formula & symmetry & case & experimental value & method & remark & result \\
\hline
PbGeBrF3 & P3m1 & - & - & r²SCAN & - & E_f -2.0 eV atom⁻¹ \\
NaBiNb2O7 & P212121 & - & - & r2SCAN, on the structure from HSE06 & - & high-frequency dielectric constant calculated with r2SCAN 4.23 \\
Y2Pt & Pnma & - & - & r²SCAN & - & solar absorptance αs (flat surface) 49 %; plasmonic quality factor −ε1/ε2 at 450 nm 0.08; optical reflectivity at a wavelength of 450 nm 40 %; absolute reflectance anisotropy between polarizations at 450 nm 23 points \\
CsCl-type ScZn & - & - & - & r2SCAN, from the Fermi surface & - & average plasma frequency ωp 4.78 eV \\
La4Ge4Br & I-4m2 & - & - & r2SCAN+rVV10 & the magnetic order is undecided & magnetic moment per atom 0.1 μ_B/atom \\
ReTeS & F-43m & - & - & r2SCAN+rVV10 & - & min. optical phonon freq. (Γ point) 92 1/cm; max. Gamma-point phonon frequency (incl. LO/TO splitting) 451 1/cm \\
Ac2BeO4 & P21/c & - & - & r²SCAN & - & E_f -3.4 eV atom⁻¹ \\
HfBr3 & P63/mcm & - & - & r2SCAN+rVV10 & - & atomic volume 30 Å3/atom \\
ordered K0.5Li0.5Br & Cmc21 & - & - & r²SCAN & - & magnetic moment per atom 0.0 μ_B/atom \\
TlBCl4 & I41/a & - & - & HSE & - & calculated band-gap energy 5.3 eV \\
BaPdAl & Pbcm & - & - & r²SCAN & - & photon-energy span of the hyperbolic band 0.00 eV; C* 9; lightness L* 81; CIELAB red–green component -2; CIELAB yellow-blue coordinate b* 9; minimum plasma energy over polarizations 1.64 eV \\
SnB2O3F2 & P31m & - & band gap 5.1 eV (powder, UV-vis reflectance) & an optimally tuned hybrid with spin-orbit coupling & - & calculated band-gap energy 7.5 eV \\
MgBCH & Pmn21 & - & - & r²SCAN & - & theoretical density 2.12 g/cm3; decomposition energy (negative if stable) 16 meV atom⁻¹; cohesive energy 4.69 eV atom⁻¹ \\
Y3IrI2Br & P21/m & - & - & r2SCAN+rVV10 & - & magnetic moment per atom 0.0 μ_B/atom \\
Cs2KRhCl6 & Fm-3m & - & - & HSE & - & calculated smallest valence-to-conduction band separation at the same k-point 3.44 eV \\
LiNi2O4 & Imma & - & - & derived from harmonic phonons (r2SCAN+U, with PBEsol+U's Born charges) & - & volumetric specific heat at 298 K from r2SCAN+U harmonic phonons 3.06 MJ/(m³·K) \\
sodium iodide (NaI) & P63/mmc & - & NaI (Fm-3m): density 3.7 g/cm³ (293 K), cohesive energy 2.68 eV per atom (heats of formation) & r2SCAN+rVV10 & - & theoretical density 3.80 g/cm3; decomposition energy (negative if stable) 7 meV atom⁻¹; cohesive energy 2.76 eV atom⁻¹ \\
Li2CuBr2Cl & Cmc21 & - & - & r2SCAN+rVV10 & - & theoretical density 3.40 g/cm3; decomposition energy (negative if stable) 36 meV atom⁻¹; cohesive energy 3.31 eV atom⁻¹ \\
RbVNF3 & P4mm & - & - & HSE & - & calculated smallest valence-to-conduction band separation at the same k-point 3.25 eV \\
DyCu2In & Fm-3m & - & - & r²SCAN & - & E_f -0.4 eV atom⁻¹ \\
HgZn2S3 & P61 & - & - & r2SCAN+rVV10 & without LO-TO splitting & highest Γ-point phonon frequency 335 1/cm \\
Sr2GaNbO6 & C2/m & - & - & r2SCAN+rVV10 & - & theoretical density 5.92 g/cm3; decomposition energy (negative if stable) -46 meV atom⁻¹; cohesive energy 6.13 eV atom⁻¹ \\
Pb4B5P5O24 & C2 & - & - & r²SCAN & without LO-TO splitting & highest Γ-point phonon frequency 1318 1/cm \\
B4As2Cl4 & Fdd2 & - & - & r2SCAN+rVV10 & - & theoretical density 2.46 g/cm3; decomposition energy (negative if stable) 174 meV atom⁻¹; cohesive energy 4.17 eV atom⁻¹ \\
Cs6PdAu4H18 & I4/mmm & - & - & r2SCAN+rVV10 & - & E_f -0.3 eV atom⁻¹ \\
CsCl-type CsI & Pm-3m & - & density 4.51 g/cm³ (298 K, unactivated), cohesive energy 124.7 kcal/mol & r2SCAN+rVV10 & - & theoretical density 4.62 g/cm3; decomposition energy (negative if stable) -305 meV atom⁻¹; cohesive energy 2.92 eV atom⁻¹ \\
Ni3H4 & Pm-3m & - & - & GGA-PBEsol & - & full-QHA αV/3 at room temperature (PBEsol) 11.2 ppm/K; PBEsol thermal expansion mode cancellation ratio −α_neg/α_pos at room temperature 6 % \\
YNi4B4 & P42/nmc & - & - & r²SCAN & - & magnetic moment per atom 0.0 μ_B/atom \\
SrGaSn & P63mc & - & - & GGA-PBE & - & E_f -0.5 eV atom⁻¹ \\
NiBi6Br & C2/m & no spin & - & r2SCAN+rVV10 & - & atomic volume 31 Å3/atom \\
Ba5SrC12O12N12 & R-3 & - & - & HSE & - & calculated band-gap energy 6.0 eV \\
ThGa2 & I41/amd & - & - & r2SCAN+rVV10, for the best-conducting or the mean polarisation & above a zero of ε1 at 0.15 eV that is too damped to count & first plasmon energy Ep (best-conducting or mean polarisation) 14.35 eV \\